Calculated properties

HgZn2BeTe4 (mercury zinc beryllium telluride) (P-42m) by G0W0@r²SCAN (with r²SCAN's spin-orbit coupling added) → computed Eg^dir (G0W0+SOC) 1.68 eV, computed difference between the direct and fundamental band gaps (G0W0+SOC) 0.00 eV
Hf6C2N5 (001) (C2/m) by DFT-r2SCAN → electron work function 7.29 eV
Sn3GeSe4 (Pm) by DFT-HSE06 → computed band gap 1.05 eV
Ir2Si (P2/m) by DFT-r2SCAN → D_calc 16.91 g/cm³, E_hull (compound itself excluded from the hull) 198 meV per atom, cohesive energy per atom 6.67 eV/atom, DOS(EF) 0.47 per eV per atom [measured: Ir2Si (Pnma): density 17.066 g/cm³ (X-ray)]
lithium gallium sulfide (I-42d) by DFT-r2SCAN → electronic dielectric permittivity εel (r2SCAN meta-GGA) 4.57
KMoO3 (potassium molybdenum oxide) (Pm-3m) by r²SCAN+rVV10 → D_calc 5.09 g/cm³, E_hull (compound itself excluded from the hull) -33 meV per atom, cohesive energy per atom 5.39 eV/atom, DOS(EF) 0.21 per eV per atom
bismuth tetroxide (P4/m) by DFT-HSE06 → computed band gap 1.78 eV [measured: BiO2 (monoclinic, C2/c): optical gap 2.0 eV (powder, UV-Vis diffuse reflectance)]
K2InCr2HfSe8 (C2/m) by DFT-r2SCAN → formation enthalpy -1.03 eV/atom
LiAgZnSiO4 (Pc) by DFT-HSE06 → computed band gap 3.10 eV
PdS2O7 (Cmcm), (100) surface by r²SCAN+rVV10 → surface energy σ 0.15 J/m^2
Ta-Fe-Os-Al compound TaFeOsAl (F-43m) by DFT-r2SCAN → bulk modulus K 260 GPa
Ti-Re-Be compound Ti2ReBe (Pmma) by DFT-PBEsol → formation enthalpy -0.29 eV/atom
Gd16Bi2O27 (gadolinium bismuth oxide) (C2/m) by DFT-r2SCAN (remark: the magnetic order is undecided) → max. atomic moment 6.86 Bohr magnetons, Js 0.25 T, magnetic energy difference ΔE = E_other − EFM (lowest-energy other order) -4 meV per magnetic atom
NaInS2 (sodium indium sulfide) (R-3m) by DFT-r2SCAN → volume 20.9 A^3/atom [measured: volume 20.76 Å³/atom (diffraction)]
HgF2·H2O (P21) by r²SCAN+rVV10 → G 14 GPa, E 39 GPa
La2Ir2O7 (lanthanum iridium oxide) (Cmc21), (010)-oriented surface by DFT-r2SCAN → electron work function 4.89 eV
PdSbO4 (Cmmm) by DFT-r2SCAN → max. atomic moment 0.49 Bohr magnetons, Js 0.00 T, unsigned degree of spin polarisation at EF 0.00 %, magnetic energy difference ΔE = E_other − EFM (lowest-energy other order) -18 meV per magnetic atom
TiGe23N32 (110) (P-43m) by DFT-r2SCAN (remark: may be polar) → surface energy σ 2.42 J/m^2
Ac2TiO5 (P21/c) by DFT-r2SCAN → G 40 GPa, E 107 GPa
LiB6N4 (P-3) by DFT-r2SCAN → formation enthalpy -0.89 eV/atom
Hf3O5(TeO3) (P-3) by DFT-r2SCAN → D_calc 8.09 g/cm³, E_hull (compound itself excluded from the hull) 36 meV per atom, cohesive energy per atom 6.76 eV/atom
lithium titanyl arsenate (P21/c) by r²SCAN+rVV10 → DOS effective mass of electrons mde 10.27 m_e, hole DOS mass 8.71 m_e, minimum CB to CB+1 separation ΔE_min around the CBM 0.00 eV, m*e along the lightest axis 3.38 m_e, maximum directional electron effective mass 10.35 m_e, abs(Ec↑ − Ec↓) 0.00 eV
RbBiS2 (rubidium bismuth sulfide) (R-3m) by r²SCAN+rVV10 → volume 28.4 A^3/atom
Ti-Au-Al compound TiAuAl (P63/mmc) by DFT-r2SCAN → volume 16.4 A^3/atom
MoB2O6 (P2/c) by r²SCAN+U+rVV10 → D_calc 3.60 g/cm³, E_hull (compound itself excluded from the hull) 52 meV per atom
manganese(II) arsenate (P21/c) by DFT-HSE06 → formation enthalpy -1.69 eV/atom [measured: Mn3(AsO4)2 (phase not stated): formation enthalpy -2366.3 kJ/mol (single crystal, 298.15 K)]
Ta2V2C3 (tantalum vanadium carbide) (C2/m) by DFT-r2SCAN → formation enthalpy -0.68 eV/atom
Cs4Li3AlAs2Te2 (010) (Pccm) by r²SCAN+rVV10 → semilocal ionization energy 1.79 eV, semilocal EA -0.07 eV
BaSnS2 (barium tin sulfide) (P21/c) by HSE06+D3 → magnetic moment 0.00 Bohr magnetons per atom
Ga3AlO6 (gallium aluminum oxide) (R3) by DFT-r2SCAN → D_calc 5.90 g/cm³, E_hull (compound itself excluded from the hull) 19 meV per atom, cohesive energy per atom 5.29 eV/atom
ThNi2Ge2 (thorium nickel germanide) (I4/mmm) by DFT-r2SCAN → volume 16.8 A^3/atom
In4Al2S9 (P21) by r²SCAN+rVV10 → bulk modulus K 40 GPa